Simulation summary

When TaSbO5 (Cc) is calculated with HSE06, the theoretical minimum direct band gap is 4.19 eV, the mass density is 7.72 g/cc and the energy relative to competing phases is -12 meV atom⁻¹.
We ran HSE06 on indium hafnium oxide (In4Hf3O12) (P-1, No. 2) and found that its theoretical minimum direct band gap is 4.32 eV, its theoretical E_gap with SO coupling is 4.32 eV, its mass density is 8.46 g/cc and its energy relative to competing phases is 58 meV atom⁻¹.
We ran HSE06 on strontium tin oxide (SrSn3O7) (P-1, No. 2) and found that its theoretical minimum direct band gap is 2.60 eV and its theoretical E_gap with SO coupling is 2.39 eV.
We ran HSE06+D3 on cesium lithium aluminum arsenide (Cs2LiAlAs2) (Ibam, No. 72) and found that its theoretical minimum direct band gap is 2.19 eV, its theoretical E_gap with SO coupling is 2.02 eV, its mass density is 4.66 g/cc and its energy relative to competing phases is -58 meV atom⁻¹.
Measurements on Fe2TiSi (full Heusler L2_1, Fm-3m) find a band gap of 0.4 eV (film, 300 K, optical absorption). When iron titanium silicide (Fe2TiSi) (Fm-3m, No. 225) is calculated with HSE06, the theoretical minimum direct band gap is 2.11 eV.
We ran HSE06 on LiCuGaAlS4 (I-4) and found that its theoretical minimum direct band gap is 3.50 eV.
We ran HSE06 on lead cadmium bromide (PbCdBr4) (P2/c, No. 13) and found that its theoretical minimum direct band gap is 3.70 eV.
When thallium gallium fluoride (TlGa3F12) (R-3m, No. 166) is calculated with HSE06, the theoretical minimum direct band gap is 5.80 eV.
When rubidium ruthenium fluoride (RbRuF4) (Amm2, No. 38) is calculated with HSE06, the theoretical minimum direct band gap is 2.28 eV.
We ran HSE06 on LaAlN2 (P3121) and found that its theoretical minimum direct band gap is 3.93 eV.
When KGeP (R3m) is calculated with HSE06+D3, the theoretical minimum direct band gap is 2.17 eV, the theoretical E_gap with SO coupling is 1.41 eV, the mass density is 3.32 g/cc and the energy relative to competing phases is 9 meV atom⁻¹.
When Mg2AsCl (I-42d, No. 122) is calculated with HSE06+D3, the theoretical minimum direct band gap is 2.49 eV, the theoretical E_gap with SO coupling is 2.20 eV, the mass density is 2.64 g/cc and the energy relative to competing phases is 252 meV atom⁻¹.